## In$_2$GaP$_2$As (010) surface in Imm2, 6.1 Å film
DFT (PBE) results
electron affinity (EA): 4.44 eV

## calcium cyanamide (11$\bar{2}$0) surface in R$\bar{3}$m, 7.4 Å film
r2SCAN meta-GGA results
electron affinity (EA): 1.29 eV

## beta-indium monoselenide in P6$_3$/mmc, 2D sheet, 1 layer
r2SCAN meta-GGA results
electron affinity (EA): 4.20 eV
experiment: InSe (layered, R3m): electron affinity 4.45 eV (few layers)

## In$_2$AlPAs$_2$ (010) surface in Cm, 6.3 Å film
HSE06@PBE results
electron affinity (EA): 4.38 eV

## Bi4Sb2Te9, neutral Bi-on-Sb antisite in a sheet, 30-atom cell
HSE06 hybrid DFT results
electron affinity (EA): 4.33 eV

## gallium antimonide, film, in (110) orientation,, about 9 Å thick
DFT-LDA results
electron affinity (EA): 4.32 eV

## 4H-silicon carbide (10$\bar{1}$0) surface in P6$_3$mc, 10.7 Å film, hydrogen-capped
HSE06@PBE results
electron affinity (EA): 2.02 eV

## CaZn2Sb2 in P-3m1, (10-11) surface, 3.5 Å film
r2SCAN meta-GGA results
electron affinity (EA): 3.45 eV

## ordered GaSe$_{0.5}$S$_{0.5}$ in R3m, 2D sheet, 2 layers
RPBE+D3(BJ) results
remark: doubtful
electron affinity (EA): 4.08 eV

## yttrium oxide (0001) surface in R$\bar{3}$c, 5.0 Å film
DFT (PBEsol) results
electron affinity (EA): 1.25 eV
experiment: Y2O3 (Ia-3): electron affinity 1.84 eV

## α-germanium telluride (11$\bar{2}$0) surface, 8.4 Å film
HSE06@PBE results
electron affinity (EA): 3.91 eV
experiment: GeTe (R3m): electron affinity 4.2 eV (2e+20 carriers per cm³, from Al-Al2O3-GeTe junction, tunnelling)

## ScInO$_3$ (0001) surface in R$\bar{3}$, 9.5 Å film
DFT-LDA results
electron affinity (EA): 3.73 eV

## rhombohedral antimony selenide, 2D sheet, 3 layers
r2SCAN+rVV10 results
electron affinity (EA): 4.91 eV
experiment: Sb2Se3 (Pnma): electron affinity 4.15 eV

## zinc blende mercury telluride (110) surface, 6.9 Å film
r2SCAN meta-GGA results
electron affinity (EA): 4.11 eV
experiment: HgTe (F-43m): electron affinity 5.5 eV

## BiSbSeTe$_2$ in R3m, 2D sheet, 3 layers
PBE+D3(BJ) results
remark: doubtful
electron affinity (EA): 4.44 eV

## 4H-lead iodide, 2D sheet, 2 layers
PBE0@PBE results
electron affinity (EA): 3.32 eV

## ordered Mg$_{0.25}$Zn$_{0.75}$O (11$\bar{2}$0) surface in P3m1, 6.6 Å film
PBEsol+D3(BJ) results
electron affinity (EA): 3.99 eV

## platinum disulfide, neutral S on the Pt site in a sheet, under +2% of biaxial strain in its plane, 36-atom cell
DFT (PBE) results
electron affinity (EA): 4.78 eV

## MgSnCTe (11$\bar{2}$0) surface in R3m, 3.9 Å film
DFT (PBE) results
electron affinity (EA): 3.72 eV

## alpha-cristobalite silica (001) surface, 10.7 Å film
r2SCAN+D4 results
electron affinity (EA): 4.24 eV
experiment: SiO2 (amorphous): electron affinity 0.9 eV (300 K, approximate)

## InGa$_2$Sb$_3$ (010) surface in Imm2, 6.7 Å film
DFT (PBE) results
electron affinity (EA): 4.49 eV

## TiS2 in I-42d, (110) surface, 5.7 Å film
DFT (PBE) results
remark: doubtful: the cells may differ in a second way, such as a distortion that only some of them made, so their differences needn't come from the stated change
electron affinity (EA): 5.32 eV

## InSc$_2$N$_3$ (11$\bar{2}$0) surface in P3m1, 6.9 Å film
HSE06 hybrid DFT results
electron affinity (EA): 2.39 eV

## aluminum phosphate (001) surface in P2$_1$, 9.0 Å film
WC results
electron affinity (EA): 4.11 eV

## indium antimonide-I (110) surface, 11.4 Å film
HSE06 hybrid DFT results
electron affinity (EA): 3.73 eV
experiment: electron affinity 4.59 eV (single crystal, (110) face, photoelectric threshold minus gap)

## Ba3GaN3 in P63/m, (0001) surface, 14.2 Å film
LAK results
electron affinity (EA): 2.20 eV

## Al$_3$PAsSb (010) surface in Cm, 6.1 Å film
r2SCAN meta-GGA results
electron affinity (EA): 5.11 eV

## Ga$_3$AlP$_3$As (010) surface in Cm, 3.9 Å film
DFT-LDA results
electron affinity (EA): 3.97 eV

## Sr$_3$As$_4$ (010) surface in Fdd2, 4.4 Å film
DFT (PBEsol) results
electron affinity (EA): 2.38 eV

## AgPS$_3$ (010) surface in C2/m, 10.1 Å film
LAK results
electron affinity (EA): 3.73 eV

## SrCu$_2$O$_3$ (100) surface in Pmmn, 4.0 Å film
DFT (PBE) results
electron affinity (EA): 4.45 eV

## PbGeSSe in Pmn21, (010) surface, 11.5 Å film
HSE06@PBE results
electron affinity (EA): 2.68 eV